HSE06 predicts that Ag2ZnAlTe4 (Ama2) has an electronic DOS in a window of about ±0.4 eV centered on the Fermi energy of 0.295 states/eV per atom.
OFR2 predicts that Rb2MoOCl5 (I4mm) (-1% biaxial strain in the (110) plane) (remark: doubtful) has an electron effective mass m* of 2.03 mₑ.
SevenNet-0 (machine-learned potential) gives Sn3Hf3C4Ge2 (Pmm2) (remark: doubtful: it relaxed to a cell whose proportions differ from the given one's by over 8%; without LO-TO splitting) a top zone-centre optical mode of 600 cm-1.
HSE06 gives PbSnO3 (I4/mcm) (+1.5% biaxial strain in the (001) plane) a cell volume per atom of 13.7 Å^3/atom. Measurements on unstrained PbSnO3 (Fd-3m) find a volume of 15.39 Å³/atom (diffraction).
rVV10 predicts that C6H4BBrO2 (C2/c) (-1.5% biaxial strain in the (001) plane) has a cell volume per atom of 11.3 Å^3/atom. Experimentally, unstrained C6H4BBrO2 (C2/c) has a volume of 12.09 Å³/atom (120 K, diffraction).
PBEsol predicts that trigonal RbKPb2P2 (P3m1) has an electron effective mass m* of 0.23 mₑ.
CHGNet 0.3.0+D3(BJ) (machine-learned potential) predicts that thortveitite-type scandium digermanate (at 3 GPa) has a cell volume per atom of 12.3 Å^3/atom.
SevenNet-0 (machine-learned potential) gives monoclinic Mg2AgGaSeS3 (Cm) a K_0 of 51 GPa.
PET-OMAD-S+D3(BJ) (machine-learned potential) predicts that hexagonal zinc monosulfide has a cell volume per atom of 18.7 Å^3/atom. When it is measured, the volume is 19.81 Å³/atom (diffraction).
SOGGA11-X predicts that wurtz-stannite CZGeSe has a computed lowest direct bandgap of 2.798 eV and an optical transition energy (median) of 7.451 eV. Experimentally, Cu2ZnGeSe4 (I-4) has a band gap of 1.38 eV (powder, diffuse reflectance).
r2SCAN+D3(BJ)-ATM gives Li2SnF6 (P321) (-1% biaxial strain in the (10-10) plane) (remark: doubtful: the cell may not be fully relaxed) an orientationally averaged effective hole mass (harmonic average) of 8.920 mₑ.
PBEsol gives orthorhombic Fr3NaBrCl3 (Amm2) a computed lowest direct bandgap of 3.761 eV.
r2SCAN predicts that rhombohedral Zn2Hg2SSe3 (R3m) has a formation energy per atom of -0.51 eV per atom.
Stillinger-Weber (force field) predicts that zinc-blende ZnTe (shear strain of +1.2% between the [110] and [001] directions) has a strain energy per atom of 0.291 meV per atom and a shear stress of 0.254 GPa.
PBEsol+DMFT gives tetragonal Ni8Ge (I4/mmm) a largest local d moment surviving at long times in the paramagnet of 0.224 μB, a maximum instantaneous local moment of a d shell of 1.028 μB and a mass enhancement m*/m of 1.931.
r2SCAN gives TaNi7 (C2/m) (spins ferromagnetic) a formation energy per atom of -0.13 eV per atom.